Calculated properties

rock-salt SrS (space group Fm-3m, no. 225) | vdW-DF3-opt1 | calculated energy gap 2.33 eV; vs experiment: band gap 4.1 eV
blue gold (AuIn<sub>2</sub>), +1.5% uniaxial strain along [110] | CHGNet 0.3.0 (machine-learned potential) | strain energy E<sub>s</sub> 0.145 meV per atom | σ<sub>uniaxial</sub> (tensile > 0) 0.121 GPa
orthorhombic Hf<sub>2</sub>ZrRu<sub>3</sub>Fe<sub>3</sub>Si<sub>3</sub> (space group Imm2, no. 44) | r2SCAN+rVV10 (remark: doubtful) | electron effective mass 0.79 m_0
tetragonal Co<sub>2</sub>Ni<sub>2</sub>GePb (space group P4mm, no. 99) | MACE-MPA-0 (machine-learned potential) | minimum optical phonon frequency ω<sub>min</sub> at the Γ point (imaginary modes negative) 52.31 cm-1
orthorhombic Ti<sub>3</sub>Mo (space group Immm, no. 71) | EAM (force field) | mean atomic volume 17.1 A^3/atom
tetragonal TaNiIr<sub>2</sub> (space group I-4m2, no. 119) | PBEsol | elastic stiffness coefficient c<sub>13</sub> 226.5 GPa | elastic stiffness coefficient c<sub>33</sub> 474.7 GPa | elastic stiffness coefficient c<sub>44</sub> 158.8 GPa | ν<sub>H</sub> 0.310 | isotropic aggregate V<sub>P</sub> 5.117 km s⁻¹ | aggregate shear-wave velocity V<sub>S</sub> 2.687 km s⁻¹
cubic Be<sub>2</sub>Si (space group Fm-3m, no. 225) | HSE06 | mean atomic volume 12.2 A^3/atom
Cs2Sn2Cl5I (space group Amm2), -2% biaxial strain in the (001) plane | MACE-MPA-0 (machine-learned potential) | mean atomic volume 37.7 A^3/atom
AgCdBi (space group C2/m) | HSE06 | minimum optical phonon frequency ω<sub>min</sub> at the Γ point (imaginary modes negative) 28.12 cm-1
tetragonal Rb<sub>2</sub>K<sub>2</sub>Na<sub>4</sub>SeS<sub>3</sub> (space group I4mm, no. 107) | LMBJ (remark: doubtful) | direction-averaged hole mass m<sub>h</sub> (harmonic mean) 2.342 m_0
CaYZn4 (space group F-43m) | HSE06 | calculated energy gap 0.00 eV
rhombohedral GaN (space group R3m, no. 160), at 2.5 GPa | CAM-B3LYP | mean atomic volume 11.2 A^3/atom; vs experiment: GaN (P63mc) at ambient pressure: volume 11.52 Å³/atom (diffraction)
orthorhombic RuTaCN (space group Amm2, no. 38) | PET-OMat-S (machine-learned potential) | minimum optical phonon frequency ω<sub>min</sub> at the Γ point (imaginary modes negative) -89.98 cm-1
Rb2TeO3 (space group P321), +1.5% biaxial strain in the (0001) plane, other dimensions held | HISS (remark: without LO-TO splitting) | highest phonon wavenumber at q = 0 (without LO–TO splitting) 821 cm-1
Hg3Zn3SeTe5 (space group P3m1), at 1.5 GPa | Stillinger-Weber (force field) | minimum optical phonon frequency ω<sub>min</sub> at the Γ point (imaginary modes negative) 22.14 cm-1
Y3Ru2In (space group P4/mmm) | LDA (remark: doubtful: it includes the strain energy of another functional's geometry) | ΔH<sub>f</sub> -0.41 eV atom⁻¹
cubic Ti<sub>2</sub>MoCu (space group Fm-3m, no. 225) | PBEsol | ΔH<sub>f</sub> -0.12 eV atom⁻¹
HfZrRu2Sb2 (space group P-4m2), +1.2% uniaxial strain along [110] | HSE06 | mean atomic volume 20.7 A^3/atom
Sc2CF2 (space group R-3m), +1.5% biaxial strain in the (0001) plane | PET-MAD-S 1.6+D3(BJ) (machine-learned potential) | strain energy E<sub>s</sub> 5.083 meV per atom | avg. in-plane stress (+ = tension) 4.118 GPa
hexagonal MoCo<sub>3</sub> (space group P6<sub>3</sub>/mmc, no. 194), on the lattice of MoRh3 | PBEsol | calculated energy gap 0.00 eV
rhombohedral AlB<sub>4</sub>P<sub>3</sub>As<sub>2</sub> (space group R3m, no. 160), at 6 GPa | MACE-MPA-0 (machine-learned potential) (remark: without LO-TO splitting) | highest phonon wavenumber at q = 0 (without LO–TO splitting) 671 cm-1
monoclinic Ca<sub>2</sub>ZnH<sub>3</sub>O<sub>3</sub>F<sub>3</sub> (space group Cm, no. 8) | r2SCAN | mean atomic volume 12.4 A^3/atom
trigonal HfTaNbC<sub>3</sub> (space group P3m1, no. 156) | vdW-DF | electronic density of states near the Fermi level (within about 0.2 eV) 0.286 states/eV per atom
SrMgMnPt2 (space group I-4m2) | LDA+SOC (remark: not the ground state) | electronic density of states near the Fermi level (within about 0.2 eV) 0.426 states/eV per atom | largest local spin magnetic moment μ<sub>spin</sub> 3.677 μ_B | maximum on-site orbital magnetic moment (absolute value) 0.033 μ_B
trigonal BeZn<sub>5</sub>O<sub>6</sub> (space group P31m, no. 157) | PBEsol | incompressibility 154 GPa
tetragonal LaLuCu<sub>2</sub>O<sub>2</sub>Te<sub>2</sub> (space group P4mm, no. 99) | MACE-MPA-0 (machine-learned potential) | ΔH<sub>f</sub> -1.90 eV atom⁻¹
trigonal BaCaZn<sub>2</sub>Ga<sub>2</sub> (space group P-3m1, no. 164) | PET-OMat-S (machine-learned potential) | ΔH<sub>f</sub> -0.39 eV atom⁻¹
tetragonal CdHg<sub>2</sub>ZnTe<sub>4</sub> (space group P-4m2, no. 115), +2% biaxial strain in the (110) plane, other dimensions held | GAM (remark: without LO-TO splitting) | highest phonon wavenumber at q = 0 (without LO–TO splitting) 142 cm-1
trigonal Ga<sub>2</sub>TeS (space group P-3m1, no. 164), +2.25% shear strain between [1-100] and [0001] | PET-OMat-S+D3(BJ) (machine-learned potential) | strain energy E<sub>s</sub> 0.314 meV per atom | shear component of the stress tensor 0.158 GPa
tetragonal MgCdO<sub>2</sub> (space group I-42d, no. 122) | r2SCAN (remark: without LO-TO splitting) | highest phonon wavenumber at q = 0 (without LO–TO splitting) 550 cm-1
monoclinic K<sub>2</sub>AuCuS<sub>2</sub> (space group C2/m, no. 12) | PBEsol | ΔH<sub>f</sub> -0.72 eV atom⁻¹
tetragonal MgTaRh<sub>2</sub> (space group P4/mmm, no. 123) | OFR2 | mean atomic volume 15.4 A^3/atom